Calculated properties

At the r2SCAN, from the optical spectrum level, TiWRe2 in Fm-3m shows a ħω_p (Drude) of 3.92 eV.
According to evGW0, GeSe in Cmcm has a calculated band gap of 0.8 eV. Measurements on GeSe (orthorhombic) find a band gap of 1.2 eV (approximate value).
At the r2SCAN meta-GGA level, a (01-18) slab of Zr3Os4Al in R-3m shows a surface energy γ of 2.5 J/m².
At the Boltzmann equation in PET-MAD, on a structure that the potential relaxed and DFT didn't level, PtP2 in Pa-3 (temperature: 300) shows a κC/(κP + κC) at 300 K (phonon BTE, ML potential) of 0.34 %, a relative weight of the four-phonon channel in the scattering of phonons that carry heat, from MLIP-based Boltzmann transport at 300 K of 6.7 %, a phonon mean free path at 50% cumulative lattice thermal conductivity at 300 K (BTE, machine-learning potential) of 180.5 nm, a lattice contribution to the a-axis thermal conductivity at 300 K (MLFF + BTE) of 47.45 W/m·K, a κL along b at 300 K (BTE, MLIP) of 47.45 W/m·K and a c-axis κ_lat at 300 K from Boltzmann transport with a machine-learned force field of 47.45 W/m·K. Experiment gives it a thermal conductivity of 0.26 W/(cm K) (polycrystal, 300 K, hot-pressed sample) and a thermal conductivity of 0.26 W/(cm K), or 26 W/(m K) (polycrystal, 300 K, hot-pressed).
At the r2SCANh level, SrCu2O4 in I41/a (remark: without LO-TO splitting) shows a highest phonon wavenumber at q = 0 (without LO–TO splitting) of 688 1/cm.
At the r2SCAN meta-GGA level, a (01-12) slab of Cu9Au5 in R-3m shows a surface energy γ of 1.1 J/m².
According to DFT-LDA, Ti2Nb2W2Zn in I4mm has a density ρ of 10.88 g/cm^3, an energy relative to competing phases of 25 meV per atom and a DOS at the Fermi level of 0.83 per eV per atom.
At the r2SCAN+rVV10 level, Ba5Pd4Cu4 in Immm shows a total magnetic moment per atom of 0.0 Bohr magnetons per atom.
According to r2SCAN+rVV10, the (101) surface of Ba2Sr2AsPH2 in P21/m has a surface energy γ of 0.8 J/m².
According to r2SCAN meta-GGA, SnBi2Sb2 in P-3m1 has a density ρ of 7.83 g/cm^3, an energy relative to competing phases of 53 meV per atom, a cohesive energy of 2.54 eV atom⁻¹ and a DOS at the Fermi level of 0.24 per eV per atom.
At the r2SCAN meta-GGA level, hexagonal NiTe shows a heat of formation of -0.2 eV atom⁻¹. Experiment gives NiTe (P63/mmc) a formation enthalpy of -37.6 kJ/mol (NiAs type, 298 K).
According to r2SCAN meta-GGA, Na3AgMo4O12 in Im-3 has a volume per atom of 11 Å3/atom.
At the r2SCAN+rVV10 level, a (010) slab of CsPrCoS3 in Cmcm (remark: 4f levels left out) shows an E_vac − E_VBM of 2.9 eV.
According to HSE06+D3, MoS2 in P63/mmc has a frequency of the highest optical mode at Γ calculated with the HSE06 hybrid functional, neglecting LO–TO splitting of 506 1/cm, a fraction of the total IR intensity in the strongest line (HSE06) of 85 %, a HSE06 integrated intensity of the strongest infrared band of 60 km/mol per formula unit, a summed intensity of all IR-active modes per unit volume with the HSE06 hybrid functional of 1.41 km/mol per Å³ and a HSE06 frequency of the most intense IR mode of 409 1/cm. As measured, MoS2 (P63/mmc) has a highest zone-centre phonon of 470 cm⁻¹ (300 K, infrared reflectivity).
According to r2SCAN meta-GGA, TiW4 in R-3m has a volume per atom of 16 Å3/atom.
According to r2SCAN+rVV10, ZrTa2S6 in P-31m has an incompressibility of 45 GPa.
At the r2SCAN meta-GGA level, PbP in Pmma shows a majority-minus-minority spin polarisation of the current of 0.00 %, a minimum plasma frequency over all directions of 4.79 eV, an ωp (maximum over directions) of 6.10 eV, a ρλ product of 19.3 10⁻¹⁶ Ω m², a ρλ figure of merit along the optimum axis of 15.6 10⁻¹⁶ Ω m² and a worst-axis ρλ product of 24.8 10⁻¹⁶ Ω m².
According to r2SCAN meta-GGA, Ta2MoSi6 in C222 has a density ρ of 8.23 g/cm^3, an energy relative to competing phases of 26 meV per atom, a cohesive energy of 5.92 eV atom⁻¹ and a DOS at the Fermi level of 0.26 per eV per atom.
At the r2SCAN+rVV10 level, WAs2Te2 in R3m shows a density ρ of 7.64 g/cm^3, an energy relative to competing phases of 23 meV per atom and a cohesive energy of 3.93 eV atom⁻¹.
At the r2SCAN+U level, Cs2Cu2Mo3O12 in P212121 (remark: the magnetic order is undecided) shows a total magnetic moment per atom of 0.0 Bohr magnetons per atom.
At the HSE06 hybrid DFT level, ScInSe2 in R-3m shows a calculated minimum vertical gap between the valence and conduction bands of 1.45 eV.
According to r2SCAN meta-GGA, SrNiH3 in P63/mmc has a principal plasma energy ratio ħω_p,mid/ħω_p,max of 0.67, a solar absorptivity of a planar surface of 70 %, a daylight transmittance at a film thickness of 10 nm of 58 %, a Q_LSP (−ε′/ε″) at 633 nm of 0.00, a reflectivity at 633 nm of 22 % and a ⟨ε2^inter⟩ (λ = 800–2500 nm) of 5.3.
According to HSEsol, B3 BeTe has a total magnetic moment per atom of 0.0 Bohr magnetons per atom.
At the r2SCAN+rVV10 level, a (112) slab of Ba4PdAs2 in I-42d shows a surface energy γ of 0.7 J/m².